crystal & symmetry & case & measured & theory & remark & result \\
\hline
YB₆ & #221 & constrained to the LaB₆ lattice & - & PBEsol & - & density of electronic states g(E) within roughly 0.2 eV on either side of the Fermi level 0.125 states/eV per atom \\
Cu₂Pt & #227 & - & - & PBEsol & - & density of electronic states g(E) within roughly 0.2 eV on either side of the Fermi level 0.340 states/eV per atom; Hill-averaged shear modulus GH 69.13 GPa; E_VRH 186.7 GPa; elastic stiffness constant C11 277.5 GPa; elastic stiffness constant C12 173.8 GPa; elastic stiffness constant C44 83.84 GPa \\
InBP2 & R3m & - & - & PBE & - & density of electronic states g(E) within roughly 0.2 eV on either side of the Fermi level 0.056 states/eV per atom; Hill-averaged shear modulus GH 42.47 GPa; E_VRH 108.1 GPa; elastic stiffness constant C11 112.5 GPa; elastic stiffness constant C12 49.42 GPa; elastic stiffness constant C13 47.76 GPa \\
rock-salt HfC & Fm-3m & - & shear modulus = 193 GPa (B1 NaCl), Young's modulus = 400 GPa (293 K), C11 = 500 GPa, C12 = 114 GPa (B1 NaCl, 298 K), C44 = 180 GPa & PBEsol & - & density of electronic states g(E) within roughly 0.2 eV on either side of the Fermi level 0.145 states/eV per atom; Hill-averaged shear modulus GH 192.0 GPa; E_VRH 458.4 GPa; elastic stiffness constant C11 542.0 GPa; elastic stiffness constant C12 102.8 GPa; elastic stiffness constant C44 175.6 GPa \\
W₂TaMo & #123 & - & - & PBEsol & - & density of electronic states g(E) within roughly 0.2 eV on either side of the Fermi level 0.379 states/eV per atom; average band velocity magnitude at EF 7.887 10⁵ m/s; Hill-averaged shear modulus GH 127.2 GPa; E_VRH 331.9 GPa; elastic stiffness constant C11 447.5 GPa; elastic stiffness constant C12 222.6 GPa \\
TaTiC₂ & #166 & - & - & PBEsol & - & density of electronic states g(E) within roughly 0.2 eV on either side of the Fermi level 0.294 states/eV per atom; average band velocity magnitude at EF 6.818 10⁵ m/s; unscreened plasma energy averaged over polarisation directions 6.199 eV; ωp (basal plane) 6.149 eV; intraband plasma energy for polarisation parallel to the c axis 6.297 eV; direction-averaged ρλ 9.377 10⁻¹⁶ Ω m² \\
Ti₃Ru₂ & #139 & - & - & r2SCAN & - & density of electronic states g(E) within roughly 0.2 eV on either side of the Fermi level 0.460 states/eV per atom; Hill-averaged shear modulus GH 103.2 GPa; E_VRH 263.2 GPa; elastic stiffness constant C11 398.3 GPa; elastic stiffness constant C12 92.38 GPa; elastic stiffness constant C13 112.0 GPa \\
AgMo₃ & #123 & - & - & r2SCAN+SOC & - & density of electronic states g(E) within roughly 0.2 eV on either side of the Fermi level 0.699 states/eV per atom; average band velocity magnitude at EF 5.863 10⁵ m/s \\
Pt2Si & I4/mmm & at 5 GPa & - & LDA & - & density of electronic states g(E) within roughly 0.2 eV on either side of the Fermi level 0.245 states/eV per atom; average band velocity magnitude at EF 10.51 10⁵ m/s \\
L12 Rh₃Ti & - & - & - & LAK & - & density of electronic states g(E) within roughly 0.2 eV on either side of the Fermi level 0.839 states/eV per atom; average band velocity magnitude at EF 4.313 10⁵ m/s \\
B2 AlRu & #221 & - & - & PBE & - & density of electronic states g(E) within roughly 0.2 eV on either side of the Fermi level 0.817 states/eV per atom; average band velocity magnitude at EF 5.408 10⁵ m/s \\
Rh₂LaSi₂ & #139 & - & - & PBEsol & - & density of electronic states g(E) within roughly 0.2 eV on either side of the Fermi level 0.522 states/eV per atom; Hill-averaged shear modulus GH 86.08 GPa; E_VRH 215.2 GPa; elastic stiffness constant C11 246.6 GPa; elastic stiffness constant C12 123.8 GPa; elastic stiffness constant C13 95.63 GPa \\
B2 ScPt & Pm-3m & - & - & r2SCAN & - & density of electronic states g(E) within roughly 0.2 eV on either side of the Fermi level 0.522 states/eV per atom; average band velocity magnitude at EF 8.356 10⁵ m/s \\
rock-salt ScAs & Fm-3m & +1.2% biaxial strain in the (001) plane & - & r2SCAN & - & density of electronic states g(E) within roughly 0.2 eV on either side of the Fermi level 0.107 states/eV per atom; unscreened plasma energy averaged over polarisation directions 2.466 eV; ωp (basal plane) 2.434 eV; intraband plasma energy for polarisation parallel to the c axis 2.530 eV; direction-averaged ρλ 56.66 10⁻¹⁶ Ω m²; (ρλ)_ab 57.94 10⁻¹⁶ Ω m² \\
NbRu2Al & P4/mmm & - & - & PBEsol & - & density of electronic states g(E) within roughly 0.2 eV on either side of the Fermi level 0.298 states/eV per atom; average band velocity magnitude at EF 4.621 10⁵ m/s; Hill-averaged shear modulus GH 115.9 GPa; E_VRH 299.3 GPa; elastic stiffness constant C11 385.6 GPa; elastic stiffness constant C12 162.6 GPa \\
alpha-Mg & - & under biaxial strain of +4.5% in the (101̄0) plane, other dimensions fixed & - & PBE & - & density of electronic states g(E) within roughly 0.2 eV on either side of the Fermi level 0.441 states/eV per atom; unscreened plasma energy averaged over polarisation directions 7.963 eV; direction-averaged ρλ 9.505 10⁻¹⁶ Ω m²; mean biaxial stress (tension positive) 2.812 GPa \\
LaB₆ & #221 & - & - & PBEsol+SOC & - & density of electronic states g(E) within roughly 0.2 eV on either side of the Fermi level 0.129 states/eV per atom \\
IrRuSi₂ & #123 & constrained to the RuCoSi₂ lattice & - & LDA & - & density of electronic states g(E) within roughly 0.2 eV on either side of the Fermi level 0.607 states/eV per atom; average band velocity magnitude at EF 3.703 10⁵ m/s \\
GaCaO & #129 & - & - & r2SCAN & doubtful & density of electronic states g(E) within roughly 0.2 eV on either side of the Fermi level 0.156 states/eV per atom; ρ × λ parallel to the c axis 423.4 10⁻¹⁶ Ω m² \\
NbTaC₂ & #187 & - & - & PBE & - & density of electronic states g(E) within roughly 0.2 eV on either side of the Fermi level 0.807 states/eV per atom; average band velocity magnitude at EF 3.403 10⁵ m/s \\
AlTi₂C MAX phase & - & ε_biax = +3% in the (0001) plane & - & PBE & - & density of electronic states g(E) within roughly 0.2 eV on either side of the Fermi level 0.345 states/eV per atom; energy difference ΔE with respect to the unstrained lattice 24.67 meV/atom; mean biaxial stress (tension positive) 9.027 GPa \\
Al₃Cu & #139 & - & - & PBE & - & density of electronic states g(E) within roughly 0.2 eV on either side of the Fermi level 0.359 states/eV per atom; average band velocity magnitude at EF 11.98 10⁵ m/s \\
B1 ScP & - & - & - & RPBE & - & density of electronic states g(E) within roughly 0.2 eV on either side of the Fermi level 0.124 states/eV per atom; unscreened plasma energy averaged over polarisation directions 2.803 eV; direction-averaged ρλ 43.72 10⁻¹⁶ Ω m² \\
ZnBa & #221 & - & - & PBEsol & - & density of electronic states g(E) within roughly 0.2 eV on either side of the Fermi level 0.727 states/eV per atom; average band velocity magnitude at EF 6.349 10⁵ m/s; unscreened plasma energy averaged over polarisation directions 5.081 eV; direction-averaged ρλ 12.89 10⁻¹⁶ Ω m² \\